Task: estimate the HSE06 result for GeSiB5 (space group C2).
Answer: calculated band gap 1.98 eV

Q: What does HSE06 give for ordered Zr0.5Ti0.5O2 (space group P2/c)?
A: The calculated band gap is 4.75 eV.
When Zr0.5Ti0.5O2 (alloy, Pbcn) is measured, the band gap is 3.65 eV (diffuse reflectance at room temperature).

Task: estimate the r²SCAN+rVV10 result for ZnSnN2 (zinc tin nitride) (space group Pmc21).
Answer: calculated band gap 0.46 eV

Task: estimate the HSE06 result for CaF2 (calcium fluoride) (space group Fm-3m).
Answer: calculated band gap 9.45 eV
In experiments on it, the band gap is 12.0 eV (298 K).

Q: What does HSE06 give for Lu3YO6 (lutetium yttrium oxide) (space group Ia-3)?
A: The calculated band gap is 5.51 eV.

Q: What does an optimally tuned hybrid with spin-orbit coupling give for Rb2PtAs2 (space group Cmcm)?
A: The calculated band gap is 1.22 eV.

Q: What does HSE06 give for AgScS2 (silver scandium sulfide) (space group P-3m1)?
A: The calculated band gap is 1.86 eV.

Q: What does r2SCAN give for InAg2BTe4 (space group I-4)?
A: The calculated band gap is 1.04 eV.

Q: What does HSE06 give for Y2O2Te (space group I4/mmm)?
A: The calculated band gap is 1.64 eV.

Task: estimate the HSE06+D3 result for GeSe2 (space group I41/a).
Answer: calculated band gap 2.06 eV
Experimentally, GeSe2 (amorphous) has an optical gap of 2.25 eV.

Task: estimate the r2SCAN result for Rb3ReO5 (space group P-1).
Answer: calculated band gap 3.24 eV

Task: estimate the r2SCAN result for YAlF6 (yttrium aluminum fluoride) (space group Fm-3m).
Answer: calculated band gap 8.17 eV

Task: estimate the HSE06 result for chalcopyrite InLiTe2.
Answer: calculated band gap 2.32 eV
As measured, it has a band gap of 1.46 eV (chalcopyrite).

Task: estimate the HSE06 result for ordered ZnSe0.75S0.25 (space group P-43m).
Answer: calculated band gap 2.64 eV

Q: What does HSE06 give for BaPbHf2B4O12 (space group R-3)?
A: The calculated band gap is 5.65 eV.

Q: What does DD-RSH-CAM with spin-orbit coupling give for ZnAl2GeN4 (space group P-42m)?
A: The calculated band gap is 4.52 eV.

Task: estimate the r²SCAN+U result for La2Ni2O5 (lanthanum nickel oxide) (space group C2/c).
Answer: calculated band gap 2.29 eV

Task: estimate the HSE06 result for ZnB12C2 (space group Imma).
Answer: calculated band gap 1.77 eV

Q: What does r2SCAN give for KCa3Nb4O12 (potassium calcium niobium oxide) (space group Im-3)?
A: The calculated band gap is 0.00 eV.

Q: What does HSE06 give for ordered Sr2BeGe0.5Si1.5O7 (space group Cm)?
A: The calculated band gap is 6.35 eV.

Task: estimate the r²SCAN+rVV10 result for SrPdH4 (strontium palladium hydride) (space group C2/c).
Answer: calculated band gap 2.14 eV

Q: What does DD-RSH-CAM with spin-orbit coupling give for Ag2In4Se7 (space group C2)?
A: The calculated band gap is 1.52 eV.

Q: What does r2SCAN give for YCuGaSi (yttrium copper gallium silicide) (space group Cmcm)?
A: The calculated band gap is 0.00 eV.

Task: estimate the r²SCAN0 result for K2Hf3O6(O2) (space group P21/m).
Answer: calculated band gap 5.21 eV

Q: What does r2SCAN give for Te2SO7 (space group Pmn21)?
A: The calculated band gap is 4.03 eV.

Q: What does HSE06 give for SnAgSbSe3 (space group P3m1)?
A: The calculated band gap is 0.20 eV.

Q: What does HSEsol give for Zn2CuTe2I (space group P3m1)?
A: The calculated band gap is 2.20 eV.

Task: estimate the r2SCAN result for Mn10LiAs4Te4 (space group P-42m).
Answer: calculated band gap 0.11 eV

Task: estimate the r²SCAN+U result for CuMgO2 (copper magnesium oxide) (space group Cmme).
Answer: calculated band gap 1.36 eV

Task: estimate the HSE06 result for Rh3Ga3InAu7O14 (space group R3).
Answer: calculated band gap 1.67 eV

Q: What does r²SCANh give for Mg2Ga2C5N10 (space group P-1)?
A: The calculated band gap is 3.11 eV.

Task: estimate the r²SCANh result for PbZrO3 (lead zirconium oxide) (space group R-3).
Answer: calculated band gap 3.94 eV